Simulation summary

crystal  space group  theory  bulk modulus K [GPa]  expt.
WReFeB6  Pnma  r2SCAN meta-GGA  274  -
YPd4Ga3  R3, #146  r2SCAN meta-GGA  129  -
AgZn2InSe4  Pc, #7  r²SCAN+rVV10  61  -
Zr2Co2In  P4/mbm, #127  r2SCAN meta-GGA  122  -
P4O9  P21/m, #11  r²SCAN+rVV10  42  -
PdTe2  Pa-3, #205  r2SCAN meta-GGA  77  PdTe2 (trigonal layered CdI2-type, P-3m1): bulk modulus 62.9 GPa (powder, 300 K, high-pressure XRD)
Ta3BC2  Pmmm  r2SCAN meta-GGA  318  -
CoO  P42/mmc, #131  r²SCAN+U  142  CoO (cubic, Fm-3m): bulk modulus 185 GPa (polycrystal, 293 K)
Li4NiCu22  F-43m, #216  r2SCAN meta-GGA  130  -
orthorhombic GeS  Pnma, #62  r2SCAN meta-GGA  23  bulk modulus 40.7 GPa (alpha-SnS type)
LuFe10Ge2  Immm, #71  r2SCAN meta-GGA  142  -
ScAsTe  Pnma, #62  r²SCAN+rVV10  77  -
PO  P-1, #2  r²SCAN+rVV10  31  -
Mg2V2Rh5Al  R-3m, #166  r2SCAN meta-GGA  181  -
CaBe4SiP2  R-3m  r2SCAN meta-GGA  90  -
Fe4Rh3Ir9  P-42m  r2SCAN meta-GGA  295  -
Cs10Ge4MoS16  Cm, #8  r2SCAN meta-GGA  10  -
Ac4NiMn3O12  P4/mnc, #128  r²SCAN+U  171  -
Sc2NiCu  P4/mmm, #123  r2SCAN meta-GGA  105  -
SrPt3Se4  Pm-3n, #223  r²SCAN+rVV10  108  -
ZrMn2Pd3  P-3m1, #164  r2SCAN meta-GGA  143  -
GeSi2O6  C2/c  r2SCAN meta-GGA  28  -
SbB3O6  C2, #5  r²SCAN+rVV10  63  -
LuTaRu4Sn2  P4/mmm  r2SCAN meta-GGA  208  -
B2O3  Cmc21, #36  r2SCAN meta-GGA  160  B2O3 (amorphous): bulk modulus 13 GPa (adiabatic)
Co4Pd12S7  I-43m, #217  r2SCAN meta-GGA  128  -
VB4  Pnnm, #58  r2SCAN meta-GGA  231  -
orthorhombic Ca2Si  -  r2SCAN meta-GGA  39  -
Cu3FeO3  Pca21, #29  r²SCAN+U  91  -
TiTaFe4Ge2  P4/mmm  r2SCAN meta-GGA  149  -
Ba3SrTa2Mo2O12  Pn-3m, #224  r2SCAN meta-GGA  174  -
FeAuTe2  I-42d, #122  r²SCAN+rVV10  59  -